- Ti2GaAl3 [R-3m]: HSE03 (remark: without LO-TO splitting) maximum zone-center phonon frequency (no LO-TO splitting) 546 cm⁻¹
- BaLa4Y4 [I4/mmm]: PET-OMat-S (machine-learned potential) (remark: without LO-TO splitting) maximum zone-center phonon frequency (no LO-TO splitting) 109 cm⁻¹
- Cu2In3Au2 [C2/m]: DFT-PBEsol (remark: without LO-TO splitting) maximum zone-center phonon frequency (no LO-TO splitting) 195 cm⁻¹
- Co4AgTi5 [P4/mmm]: DFT-r2SCAN (remark: doubtful; without LO-TO splitting) maximum zone-center phonon frequency (no LO-TO splitting) 328 cm⁻¹
- Ta2Ir2Al [P4/mbm]: MACE-MPA-0 (machine-learned potential) (remark: without LO-TO splitting) maximum zone-center phonon frequency (no LO-TO splitting) 175 cm⁻¹
- TiCo [Pm-3m]: DFT (LDA) (remark: not the ground state; doubtful; without LO-TO splitting) maximum zone-center phonon frequency (no LO-TO splitting) 230 cm⁻¹
- Cd6SSe3Te2 [P3m1]: PET-OMAD-S (machine-learned potential) (remark: without LO-TO splitting) maximum zone-center phonon frequency (no LO-TO splitting) 201 cm⁻¹
- ScY2Ga2N5 [Imm2]: DFT-r2SCAN (remark: without LO-TO splitting) maximum zone-center phonon frequency (no LO-TO splitting) 665 cm⁻¹
- Ru3Ag2Co7 [P3m1]: PET-OMat-S (machine-learned potential) (remark: without LO-TO splitting) maximum zone-center phonon frequency (no LO-TO splitting) 277 cm⁻¹
- CeFeGe2 [Cmcm]: PET-OMat-S (machine-learned potential) (remark: without LO-TO splitting) maximum zone-center phonon frequency (no LO-TO splitting) 297 cm⁻¹
- BaSrF2 [R-3m]: DFT (LDA) (remark: without LO-TO splitting) maximum zone-center phonon frequency (no LO-TO splitting) 318 cm⁻¹
- FeHg2Al3Ga3 [P-62m]: MACE-MPA-0 (machine-learned potential) (remark: without LO-TO splitting) maximum zone-center phonon frequency (no LO-TO splitting) 251 cm⁻¹
- HgZn4S5 [I-4]: Stillinger-Weber (force field) (remark: without LO-TO splitting) maximum zone-center phonon frequency (no LO-TO splitting) 463 cm⁻¹
- Hg5ZnSe5Te [P3]: Stillinger-Weber (force field) (remark: without LO-TO splitting) maximum zone-center phonon frequency (no LO-TO splitting) 292 cm⁻¹
- 1T-HfTe2: DFT (LDA) (remark: without LO-TO splitting) maximum zone-center phonon frequency (no LO-TO splitting) 187 cm⁻¹
- Ga3B3As4Sb2 [P3m1]: MACE-MPA-0 (machine-learned potential) (remark: without LO-TO splitting) maximum zone-center phonon frequency (no LO-TO splitting) 459 cm⁻¹
- C16H6S6 [C2/c], at 1.5 GPa: rVV10 (remark: without LO-TO splitting) maximum zone-center phonon frequency (no LO-TO splitting) 3173 cm⁻¹
- CS2 [P42/mnm], at 1.5 GPa: DFT (LDA) (remark: without LO-TO splitting) maximum zone-center phonon frequency (no LO-TO splitting) 1525 cm⁻¹ [expt.: CS2 (Cmce) at ambient pressure: highest zone-centre phonon = 1530 cm⁻¹ (ATR infrared)]
- HfZrRuCo [F-43m]: DFT-HSE06 (remark: without LO-TO splitting) maximum zone-center phonon frequency (no LO-TO splitting) 203 cm⁻¹
- HgMg2Te3 [Imm2]: DFT-r2SCAN (remark: without LO-TO splitting) maximum zone-center phonon frequency (no LO-TO splitting) 254 cm⁻¹
- In4PSb3 [I222]: PET-OMat-S (machine-learned potential) (remark: without LO-TO splitting) maximum zone-center phonon frequency (no LO-TO splitting) 195 cm⁻¹
- Cr4FeAl5 [P4/mmm]: MACE-MPA-0 (machine-learned potential) (remark: without LO-TO splitting) maximum zone-center phonon frequency (no LO-TO splitting) 292 cm⁻¹
- Cu3Ag [Pmmn]: MACE-MPA-0 (machine-learned potential) (remark: without LO-TO splitting) maximum zone-center phonon frequency (no LO-TO splitting) 206 cm⁻¹
- tetragonal CaTiO3 perovskite, uniaxial strain ε = -0.75% along [110]: rigid-ion Morse (force field) (remark: without LO-TO splitting) maximum zone-center phonon frequency (no LO-TO splitting) 902 cm⁻¹